Calculated properties

Compound; Symmetry; System; Theory; Result; expt.
MgCdZnWO₆; No. 146; -; r²SCAN+D3(BJ)-ATM; V/N 11.1 Å³ per atom; -
Sr₂AlNbO₆ (strontium aluminum niobium oxide); No. 87; -; DFT (PBEsol); "G_H 91.20 GPa; VRH-averaged elastic modulus E 233.8 GPa; elastic stiffness constant C11 322.3 GPa; elastic stiffness constant C12 83.48 GPa; elastic stiffness constant C13 121.2 GPa"; -
ZrNiZnAl; P-6m2; -; r2SCAN meta-GGA; V/N 15.4 Å³ per atom; -
Nb3Pb; Cmcm; -; HSE06 hybrid DFT; formation energy per atom 0.04 eV per atom; Nb3Pb (Pm-3n): formation enthalpy = -41.6 kJ/mol (high-temperature direct synthesis calorimetry)
Ta3Au; Pm-3n; on the lattice of Hf3Au; DFT-LDA; electronic DOS in a window of about ±0.2 eV centered on the Fermi energy 1.570 states/eV per atom; -
ScGeSe₃; No. 36; -; DFT-LDA; electronic DOS in a window of about ±0.2 eV centered on the Fermi energy 0.285 states/eV per atom; -
La₃Tl₃S₃TeSe₂; No. 8; -; DD-r²SCANH; calculated direct gap E_g,dir 2.838 eV; -
IrSi₂ (iridium silicide); No. 58; -; DFT (PBEsol); bulk modulus B 185 GPa; -
CaTaIr2Al; I-4m2; -; HSE06 hybrid DFT; "electronic DOS in a window of about ±0.2 eV centered on the Fermi energy 0.473 states/eV per atom; G_H 41.22 GPa; VRH-averaged elastic modulus E 113.1 GPa; elastic stiffness constant C11 186.6 GPa; elastic stiffness constant C12 121.8 GPa; elastic stiffness constant C13 119.4 GPa"; -
Nb6TiPt; Pm-3; -; HSE06 hybrid DFT; electronic DOS in a window of about ±0.2 eV centered on the Fermi energy 0.893 states/eV per atom; -
Rb₂VMnF₆ (rubidium vanadium manganese fluoride); No. 225; -; HSE06 hybrid DFT; magnetic moment per atom 0.20 μB/atom; -
RbKCaH₄ (rubidium potassium calcium hydride); No. 107; +1.8% [001]/[100] shear strain; DFT (PBEsol); calculated band-gap energy 3.15 eV; -